Simulation summary

Ca₃Rh₄Sn₄ in I4̄3m, no. 217 / anisotropic Eliashberg theory in PBEsol / critical temperature within the anisotropic Migdal–Eliashberg formalism: 0.0 K
AsISe in P2₁2₁2₁, no. 19 / r2SCAN+rVV10 / density ρ: 5.21 g/cc / energy relative to the most stable decomposition products: 8 meV/atom / energy of cohesion: 2.58 eV atom⁻¹
BrCd₂P₂Sb in C2/c, no. 15 / r2SCAN+rVV10 / cell volume per atom: 26 Å3/atom
CsTl(NO3)2 in P-6m2 / r²SCAN / total magnetic moment per atom: 0.0 μ_B/atom
CdF₆Pb₂ in Immm, no. 71 / HSE06 / calculated min. direct gap: 5.50 eV
aragonite-type BNdO₃ / r2SCAN, at 300 K with vibrations / r2SCAN volume at room temperature including vibrational effects: 11.92 Å3/atom [experiment: volume = 11.73 Å³/atom (diffraction)]
CI₂Nb₂ in R3̄m, no. 166 / r2SCAN+rVV10 / ΔEf: -0.3 eV atom⁻¹
Mo₃P₂S₂ in R3m, no. 160 / r²SCAN / density ρ: 5.95 g/cc / energy relative to the most stable decomposition products: 33 meV/atom / energy of cohesion: 5.02 eV atom⁻¹ / DOS(EF): 0.30 per eV per atom
AlNaP₂S₆ in P3̄1c, no. 163 / r2SCAN+rVV10 / cell volume per atom: 21 Å3/atom
Br₃Ca₂I₃Na₂ in R3, no. 146 / BEEF-vdW / ΔEf: -1.7 eV atom⁻¹
Cu₃Te₄Ti in P4̄3m, no. 215 / phonons alone in r2SCAN, at 300 K / r2SCAN electron mean free path at room temperature: 2.2 nm
Se₂Th in Amm2, no. 38 / HSE06 / calculated min. direct gap: 0.87 eV